DFT results

| Crystal | Symmetry | System | Theory | Volume [Å³ per atom] | experiment |
|---|---|---|---|---|---|
| ReMo | Pm$\bar{3}$m | - | PET-OMAD-S (machine-learned potential) | 15 | - |
| InScO$_3$ | Cm | - | MACE-MPA-0 (machine-learned potential) | 13 | - |
| ordered NaTa$_{0.5}$Nb$_{0.5}$O$_3$ | P4/mmm | +3.6% strain applied along the [110] axis | PET-OMat-S (machine-learned potential) | 13 | - |
| Cu$_7$AgO$_4$ | C2/m | +3% isotropic strain within the (001) plane | PET-OMat-S (machine-learned potential) | 14 | - |
| YScAlN3 | P3m1 | - | PET-MAD-S 1.6 (machine-learned potential) | 11 | - |
| ordered Sn$_{0.5}$Si$_{0.5}$O$_2$ | P6$_3$ | -2% isotropic strain within the (0001) plane | MACE-MPA-0 (machine-learned potential) | 19 | - |
| C15 Ir$_2$Y | - | - | DFT (r2SCAN) | 18 | volume = 17.75 Å³/atom (diffraction) |
| Al$_5$Co$_4$Au | Cm | - | PET-OMat-S (machine-learned potential) | 14 | - |
| In6SbAs5 | P3m1 | - | DFT (PBE) | 31 | - |
| InN | F-43m | -4.5% biaxial strain in the (001) plane | PET-OMAD-S+D3(BJ) (machine-learned potential) | 15 | unstrained InN (P63mc): volume = 15.39 Å³/atom (diffraction) |
| Ga$_3$N$_2$As | P3m1 | - | DFT (PBEsol) | 15 | - |
| PtOTe | P3m1 | - | rVV10 | 17 | - |